Simulation summary

Q: What does LDA give for cubic SrTiO3 (space group Pm-3m, cubic) (+2% biaxial strain in the (001) plane)?
A: The calculated band gap is 1.70 eV.
When unstrained SrTiO3 (Pm-3m) is measured, the band gap is 3.2 eV (powder, photoelectrochemical photocurrent spectrum).

Q: What does SCC-DFTB (tight binding) give for open-framework Si (Si24) (space group Cmcm) (-1.5% biaxial strain in the (001) plane)?
A: The volume is 21.5 Å³ per atom.
Experiment gives unstrained Si (Fd-3m) a volume of 20.02 Å³/atom (diffraction).

Task: estimate the PBEsol result for PbZnS2 (space group R-3m, rhombohedral) (on the lattice of PbCdS2).
Answer: mean distance to the nearest neighbour 2.748 Å and mean distance from the Zn site to its 6 nearest neighbours 2.665 Å

Q: What does r2SCAN give for LaPd2As2 (space group I4/mmm) (+2% biaxial strain in the (001) plane) (remark: without LO-TO splitting)?
A: The top optical phonon is 230 cm⁻¹.

Q: What does PBE+D3 give for TeSnO4 (space group Cmmm, orthorhombic)?
A: The hole mass (harmonic mean over directions) is 0.644 m_e.

Task: estimate the PBE+D3(BJ) result for NiSbTe4 (space group P2/m, monoclinic) (-0.8% uniaxial strain along [100]).
Answer: calculated band gap 0.00 eV

Task: estimate the PBEsol result for Hf2TiN2O (space group I4/mmm, tetragonal) (at 12 GPa).
Answer: calculated band gap 0.00 eV

Q: What does RPBE give for a nanosheet of MnBiScTe4 (remark: doubtful)?
A: The ionization potential is 5.31 eV.

Task: estimate the PET-MAD-S 1.6+D3(BJ) (machine-learned potential) result for InGa2Sb3 (space group Cm).
Answer: shear modulus (Hill average) 26.53 GPa and Young's modulus (Hill average) 67.08 GPa

Task: estimate the r2SCAN result for calcite-type VBO3 (space group R-3c, rhombohedral) (spins alternating (0001) planes) (remark: doubtful: it includes the strain energy of another functional's geometry).
Answer: energy relative to the ferromagnetic start 40.41 meV per V atom

Q: What does LAK give for Ga3AsSb2 (space group I-4m2, tetragonal) (+1.5% biaxial strain in the (001) plane)?
A: The mean in-plane stress, positive in tension is 1.480 GPa.

Q: What does HSE06@PBE give for CdSe (space group P63mc, hexagonal) (on the lattice of CdS)?
A: The calculated band gap is 1.80 eV.
In the lab, unstrained CdSe (hexagonal, P63mc) shows a band gap of 1.7 eV.